Calculated properties

crystal  symmetry  system  method  remark  result  lab value
Al1 Ir1 V6  Pm-3, No. 200  -  GGA-PBEsol  -  formation energy -0.35 eV/atom  -
CsEuS2  P63/mmc  -  HSE  doubtful: it includes the strain energy of another functional's geometry  formation energy -1.67 eV/atom  -
dry ice (CO2)  -  -  r²SCAN+D3(BJ)  without LO-TO splitting  highest Γ-point phonon frequency 2395 1/cm  CO2 (alpha-CO2 (cubic), Pa-3): highest zone-centre phonon 2344 cm⁻¹ (film, 65 K, infrared transmission spectroscopy)
hexagonal CdS  -  +1% strain applied along the [0001] axis  HSE  -  calculated energy gap 1.96 eV  unstrained CdS (P63mc): band gap 2.42 eV (bulk)